Calculated properties

rhombohedral LiSn2As2 [R-3m, No. 166] by r²SCAN+D3 -> cell length a 3.978 Å, lattice parameter c 25.234 Å
Pb7Bi4Se13 [C2/m] by revPBE -> cell length a 14.493 Å, unit cell dimension b 4.323 Å, lattice parameter c 24.547 Å, angle between the a and c axes 96.85 degrees; vs expt.: a = 13.991, b = 4.262, c = 23.432 Å (300 K, on the paper's own axes)
vacancy-ordered double perovskite Rb2TeBr6 [Fm-3m] by vdW-DF3-opt2 -> cell length a 10.674 Å; vs expt.: a = 10.774 Å (synchrotron powder X-ray diffraction)
double perovskite Sr2AlNbO6 by PBE0 -> cell length a 7.770 Å; vs expt.: a = 7.779 Å (295 K, X-ray powder diffraction)
orthorhombic Cs2CuNbSe4 [Fddd, No. 70] by BEEF-vdW -> cell length a 5.880 Å, unit cell dimension b 15.079 Å, lattice parameter c 26.385 Å; vs expt.: a = 5.804, b = 14.486, c = 25.418 Å (293 K, diffraction, on the paper's own axes)
rhombohedral CsIO3 [R3m, No. 160] by LAK -> cell length a 6.648 Å, lattice parameter c 8.164 Å; vs expt.: a = 6.605, c = 8.087 Å (296 K, diffraction)
B11 TiAg by r2SCAN -> cell length a 2.897 Å, lattice parameter c 8.168 Å; vs expt.: a = 2.903 Å
cubic Ni [Fm-3m, No. 225] by r²SCANh -> cell length a 3.478 Å; vs expt.: a = 3.52 Å